First-principles data

Calculations on MoS3 in Imma (+2% biaxial strain in the (001) plane) with DFT-r2SCAN yield a mean atomic volume of 20 Å^3/atom. Calculations on HBr phase III in Cmc21 (at 1 GPa) with vdW-DF-cx yield a softest optical mode frequency at q = 0 (negative if unstable) of 57.43 cm⁻¹. Calculations on SnBi4O7 in P-3m1 with r2SCAN+rVV10 yield a mean atomic volume of 16 Å^3/atom. Calculations on Ba2Bi2O5 in P21/c with DFT-HSE06 yield a theoretical smallest valence-to-conduction band gap at the same k-point of 3.097 eV. With PET-OMAD-S (machine-learned potential), we obtain for InGa₃Al₂N₆ in Cm (remark: without LO-TO splitting) a top zone-centre optical mode of 738 cm⁻¹. Calculations on Hf₂MoFe in Fm3̄m with HSEsol yield a mean atomic volume of 16 Å^3/atom. Calculations on Ti₂Pt₂GeSi in R3m (-3% equibiaxial strain in (0001)) with DFT-HSE06 yield a theoretical smallest valence-to-conduction band gap at the same k-point of 2.115 eV. Calculations on TiCo₂In in Fm3̄m (lattice parameters set to HfCo₂In values) with OFR2 yield a density of electronic states g(E) within roughly 0.2 eV on either side of the Fermi level of 0.454 states/eV per atom, a mean carrier speed at the Fermi energy of 3.668 10⁵ m/s, a spin polarization ratio near the Fermi energy of 50.18 % and a highest spin magnetic moment among all atomic sites of 0.846 μB. Calculations on WRu₂Zn in P4/mmm with DFT-HSE06 yield a Debye temperature from elastic constants of 397.3 K. Calculations on CuAgIn₂S₂Se₂ in P1 with DFT-HSE06 yield a mean atomic volume of 25 Å^3/atom. With BEEF-vdW, we obtain for Pb₂Sn₂SSe₃ in Pmm2 (under uniaxial strain of -0.75% in the [010] direction) a softest optical mode frequency at q = 0 (negative if unstable) of -90.84 cm⁻¹. Calculations on Sc₆YGaO₁₂ in R3̄ with DFT-PBEsol yield an electron effective mass m* of 1.88 m₀. Calculations on AgSnSb in F4̄3m (under uniaxial strain of +0.75% in the [001] direction) with PET-OMat-S+D3(BJ) (machine-learned potential) yield a softest optical mode frequency at q = 0 (negative if unstable) of 67.23 cm⁻¹. Calculations on YScSeS in Cm with r2SCAN+rVV10 yield a mean atomic volume of 21 Å^3/atom. Calculations on Y₃ScHf₄Ag₄ in Cm with DFT-r2SCAN yield a density of electronic states g(E) within roughly 0.4 eV on either side of the Fermi level of 0.781 states/eV per atom, a highest Γ-point phonon frequency of the simulation cell of 205.9 cm⁻¹ and an energy relative to the composition-weighted average of ScHfAg and YHfAg in their Cmcm forms of 9.279 meV per atom. As measured, Cd0.25Zn0.75Se (alloy, F-43m) has a band gap of 2.46 eV (film, 15 K, photoluminescence). Calculations on ordered Cd₀.₂₅Zn₀.₇₅Se in Amm2 with evGW@r2SCAN yield a theoretical smallest valence-to-conduction band gap at the same k-point of 2.583 eV. With DFT-HSE06, we obtain for PbTiO3 in Imma (on the lattice of PbHfO3) an average nearest-neighbor distance ⟨dNN⟩ of 2.116 Å and a mean bond length between the Ti site and its 6 nearest neighbours of 2.066 Å. With DFT-r2SCAN, we obtain for HfVPt₂ in Imma a theoretical VBM–CBM gap of 0.0 eV. With optB88-vdW, we obtain for Cu₂ZnPbSe₄ in I4̄ (external pressure of 2 GPa) a theoretical VBM–CBM gap of 0.0 eV. With GFN1-xTB (tight binding), we obtain for MnP-type NiSi in Pnma (+1% equibiaxial strain in (100)) (remark: doubtful: it relaxed to a cell whose proportions differ from the given one's by over 8%) a softest optical mode frequency at q = 0 (negative if unstable) of 69.37 cm⁻¹. With DFT-PBEsol, we obtain for SrLaZn2Si2 in P-3m1 a second-order elastic constant C44 of 43.57 GPa, a direction-averaged ωp of 2.524 eV, an unscreened plasma energy in the basal plane of 3.008 eV, an intraband plasma energy for polarisation parallel to the c axis of 1.012 eV, an orientation-averaged ρλ product of 27.46 10⁻¹⁶ Ω m² and a bulk resistivity × MFP, basal plane of 19.86 10⁻¹⁶ Ω m². Calculations on Ba₂Ga₂O₅ in C2/m with r2SCAN+D3(BJ) yield a mean atomic volume of 15 Å^3/atom. With DFT-HSE06, we obtain for CuAgZnGeS4 in I-4 (+2.25% shear strain between [110] and [001]) (remark: without LO-TO splitting) a top zone-centre optical mode of 381 cm⁻¹. With DFT-PBEsol, we obtain for InAlSe2 in I4/mcm a K0 of 35 GPa.